How well do first-principles methods describe zircon DyVO4?

### Highest zone-center phonon (calculated without LO-TO splitting)
| source | value | notes |
|---|---|---|
| MACE-MPA-0 (machine-learned potential) | 869.8 cm⁻¹ | calculated |
| DFT-r2SCAN | 918 cm⁻¹ | calculated |
| experiment | 889 cm⁻¹ | Raman |

### C12
| source | value | notes |
|---|---|---|
| revPBE+D3 | 47.4 GPa | calculated |
| DFT-HSE06 | 47.3 GPa | calculated |
| DFT-PBEsol | 51.4 GPa | calculated |
| HSEsol | 52.7 GPa | calculated |
| rVV10 | 48.5 GPa | calculated |
| PBE0 | 47.5 GPa | calculated |
| BEEF-vdW | 41 GPa | calculated |
| DFT-PBE | 44.6 GPa | calculated |
| optB86b-vdW | 50.4 GPa | calculated |
| DFT (LDA) | 59.1 GPa | calculated |
| RPBE | 38 GPa | calculated |
| r²SCANh | 51.2 GPa | calculated |
| DFT-r2SCAN | 50.9 GPa | calculated |
| LAK | 55 GPa | calculated |
| experiment | 50 GPa | tetragonal I4_1/amd, 298 K, Brillouin scattering |

### Lattice constant c
| source | value | notes |
|---|---|---|
| B3LYP | 6.318 Å | calculated |
| DFT-r2SCAN | 6.269 Å | calculated |
| vdW-DF-cx | 6.257 Å | calculated |
| revTPSS | 6.276 Å | calculated |
| PBE+U | 6.317 Å | calculated |
| DFT (LDA) | 6.173 Å | calculated |
| DFT-PBEsol | 6.229 Å | calculated |
| HSEsol | 6.206 Å | calculated |
| SCAN | 6.26 Å | calculated |
| optB88-vdW | 6.304 Å | calculated |
| vdW-DF2 | 6.441 Å | calculated |
| r²SCAN+rVV10 | 6.258 Å | calculated |
| DFT-PBE | 6.306 Å | calculated |
| PBE0 | 6.254 Å | calculated |
| experiment | 6.29 Å | powder XRD |